{"compound": "La2B", "space_group": "R-3m, rhombohedral", "method": "r2SCAN", "formation energy [eV atom⁻¹]": 0.06}
{"compound": "monoclinic As2Te3", "system": "(001) plane strained biaxially by -2%", "method": "r2SCAN+D4+SOC", "E(ε) − E(0) [meV/atom]": 4.573, "avg. in-plane stress (+ = tension) [GPa]": -1.298}
{"compound": "lithium niobate-type MgTiO3", "method": "rigid-ion Morse (force field)", "atomic volume [Å³ per atom]": 10.3, "lab value": "MgTiO3 (R-3): volume = 10.26 Å³/atom (diffraction)"}
{"compound": "La2OTeS", "space_group": "Ima2, orthorhombic", "method": "PBEsol", "formation energy [eV atom⁻¹]": -2.43}
{"compound": "Zr2CP", "space_group": "R-3m, rhombohedral", "method": "PBEsol", "atomic volume [Å³ per atom]": 15.3}
{"compound": "TiMoS3Te", "space_group": "P3m1, trigonal", "method": "rVV10", "DOS within ~0.2 eV of EF [states/eV per atom]": 0.466, "degree of spin polarisation around EF [%]": 27.24, "isotropic shear modulus μ (Hill approximation) [GPa]": 23.10, "E_VRH [GPa]": 60.13, "elastic modulus C11 [GPa]": 151.4, "elastic modulus C12 [GPa]": 46.47}
{"compound": "A15 V3Ir", "space_group": "Pm-3n, cubic", "system": "-3% uniaxial strain parallel to [001]", "method": "SevenNet-0 (machine-learned potential)", "remark": "without LO-TO splitting", "ω_max(Γ) [1/cm]": 217}
{"compound": "Zr2TiVN4", "space_group": "P3m1, trigonal", "system": "at the lattice parameters of Zr2TiNbN4", "method": "HSE06", "DOS within ~0.2 eV of EF [states/eV per atom]": 0.366}
{"compound": "Ru4AlGe3", "space_group": "Im-3m, cubic", "method": "r2SCAN", "bulk modulus B [GPa]": 236}
{"compound": "Ba3Hf2O7", "space_group": "I4/mmm", "method": "PBEsol", "static dielectric constant κ": 36.4}
{"compound": "RbNa2AgS2", "space_group": "Pnnm", "method": "r2SCAN", "remark": "doubtful", "hole effective mass (harmonic mean over directions) [m0]": 2.012}
{"compound": "CaLa2Al2", "space_group": "Cmmm", "method": "mBEEF", "formation energy [eV atom⁻¹]": -0.32}
{"compound": "Zr5GeTa2C2", "space_group": "I4/mmm", "method": "PBEsol", "atomic volume [Å³ per atom]": 17.5}
{"compound": "cubic perovskite SrSiO3", "method": "r2SCAN", "unit-cell parameter a [angstrom]": 3.662, "theoretical density [g cm⁻³]": 5.534, "mean nearest-neighbour (NN) spacing [angstrom]": 1.983, "minimum distance from Sr to its nearest neighbors [angstrom]": 2.590, "longest Sr–neighbour distance in the first coordination sphere [angstrom]": 2.590, "lab value": "SrSiO3 (monoclinic, C2/c): density = 3.65 g/cm³"}
{"compound": "Na2SnF6", "space_group": "P-31m, trigonal", "method": "PET-MAD-S 1.6 (machine-learned potential)", "remark": "without LO-TO splitting", "ω_max(Γ) [1/cm]": 570}
{"compound": "Tl2Ga2S3Se", "space_group": "R3m, rhombohedral", "method": "r2SCAN", "CBM effective mass [m0]": 0.11}
{"compound": "BaPdO3", "space_group": "C2/m", "method": "HSE06", "calculated minimum direct band gap [eV]": 3.434}
{"compound": "CsAuHgTe2", "space_group": "Cmme, orthorhombic", "method": "MACE-MPA-0 (machine-learned potential)", "isotropic shear modulus μ (Hill approximation) [GPa]": 4.35, "E_VRH [GPa]": 11.87, "Poisson's ratio (Voigt–Reuss–Hill average)": 0.366, "speed of sound (longitudinal, polycrystalline) [km s⁻¹]": 1.768, "transverse sound velocity vt of the polycrystalline aggregate [km s⁻¹]": 0.814, "Debye temperature from elastic constants [K]": 79.98}
{"compound": "TaVNi6", "space_group": "Cmmm, orthorhombic", "system": "+1% uniaxial strain parallel to [100]", "method": "r2SCAN", "remark": "without LO-TO splitting", "ω_max(Γ) [1/cm]": 279}
{"compound": "rock salt CdS", "system": "+3% uniaxial strain parallel to [001]", "method": "PET-OMAD-S (machine-learned potential)", "remark": "without LO-TO splitting", "ω_max(Γ) [1/cm]": 162, "lab value": "CdS (F-43m): highest zone-centre phonon = 246 cm⁻¹ (film, 4.1 nm, 100 K, in situ resonant Raman)"}
{"compound": "Ag2In2Se3Te", "space_group": "C2", "method": "PBEsol+D3", "formation energy [eV atom⁻¹]": -0.29}
{"compound": "cubic Hf3N4", "system": "+3% axial strain along [110] at fixed cross-section", "method": "HISS", "remark": "without LO-TO splitting", "ω_max(Γ) [1/cm]": 727}
{"compound": "Zn3CdO4", "space_group": "Pmmm, orthorhombic", "method": "r2SCAN", "atomic volume [Å³ per atom]": 10.6}
{"compound": "SrN3I", "space_group": "P21/m, monoclinic", "method": "r2SCAN", "theoretical density [g cm⁻³]": 4.125, "mean nearest-neighbour (NN) spacing [angstrom]": 1.904, "unit-cell parameter a [angstrom]": 5.722, "lattice constant b [angstrom]": 4.500, "length of lattice vector c [angstrom]": 8.160, "lattice angle β of the conventional cell [degrees]": 100.6}